- Al₇Ru₈Ta₃ [Cmmm]: r2SCAN theoretical least direct gap 0.66 eV
- Hf5NbC6 [C2/m], (10-1) surface: r2SCAN surface energy 1.8 J/m²
- CaO₄Sb₂ [P4₂/mbc]: HSE06 volume 19 Å³ per atom
- alpha-Al₂O₃: r2SCAN shear modulus 165 GPa, Young's modulus 407 GPa [expt.: shear modulus = 162 GPa (isotropic average), Young's modulus = 370 GPa (ceramic, sintered)]
- Ca₂HfO₁₀PbSi₂ [P1̄]: r2SCAN net magnetic moment 0.0 μB per atom
- (022̄1) AgPt₇Y₆ surface [R3̄]: r2SCAN work function 3.4 eV
- Al₅Ga₂Li₄Ru₆ [I4/mmm]: r2SCAN+rVV10 density 6.07 g/cm³, energy above competing phases 32 meV/atom, cohesive energy 4.69 eV/atom, states at Fermi level 0.64 per eV per atom
- As₄HgMg [C2]: r2SCAN volume 25 Å³ per atom
- Sr2AlSbO6 [Fm-3m]: r2SCAN+rVV10 formation energy -2.9 eV per atom
- As₂BeO₈Ti [I4̄]: HSE06 formation energy -2.0 eV per atom
- Y6Si3N10 [R-3c]: HSE06 theoretical band gap 2.7 eV
- AsCrO₄ [Imma]: HSE06 theoretical least direct gap 4.50 eV, density 4.14 g/cm³, energy above competing phases -78 meV/atom
- Cd₃Hg [P6₃/mmc]: r2SCAN+rVV10 net magnetic moment 0.0 μB per atom
- GdTi16Ge15O48 [P1]: r2SCAN+U+rVV10 volume 13 Å³ per atom
- (211) B2 CuPd surface [Pm3̄m]: r2SCAN surface energy 1.8 J/m²
- AlB₃Be₆Ga₈N₂₄Si₆ [P1]: HSEsol volume 9 Å³ per atom
- InSbO2F4 [P21/c]: r2SCAN+rVV10 density 5.82 g/cm³, energy above competing phases 116 meV/atom, cohesive energy 4.04 eV/atom
- CaAl4 [I4/mmm], (110) surface: r2SCAN work function 3.9 eV
- (011̄2) Be₂N₂Zn surface [P3̄m1]: r2SCAN surface energy 1.4 J/m²
- As₂Mg₂Te₂Zn₃ [P4̄2₁m]: r2SCAN+rVV10 density 4.74 g/cm³, energy above competing phases 77 meV/atom, cohesive energy 2.71 eV/atom
- B₂Ir₅Y₂ [R3̄m]: r2SCAN formation energy -0.8 eV per atom
- AsPt₈Te₇ [R3m]: r2SCAN density 11.28 g/cm³, energy above competing phases 28 meV/atom, cohesive energy 4.37 eV/atom, states at Fermi level 0.43 per eV per atom
- CaN₂Sn [Pna2₁]: HSE06 theoretical least direct gap 2.49 eV, theoretical band gap with spin-orbit coupling 2.49 eV [expt.: CaN2Sn (R-3m): band gap = 2.3 eV (UV-vis diffuse reflectance)]
- SrSnTe2 [P-3m1]: r2SCAN net magnetic moment 0.0 μB per atom